First-principles data

With GGA-PBEsol, we obtain for TaMoN [P4/nmm] an atomic volume of 12.2 Å³ per atom. In the lab, it shows a volume of 12.34 Å³/atom (diffraction).
Calculations on Ta2W3Mo4 [P-3m1] with GGA-PBEsol yield an atomic volume of 15.9 Å³ per atom.
Calculations on ordered Mg0.5Hg0.5Te0.5Se0.5 [Pm] with WC yield an atomic volume of 30.0 Å³ per atom.
With HSE, we obtain for Mg3HfTi2N6 [C2/m] an atomic volume of 10.2 Å³ per atom.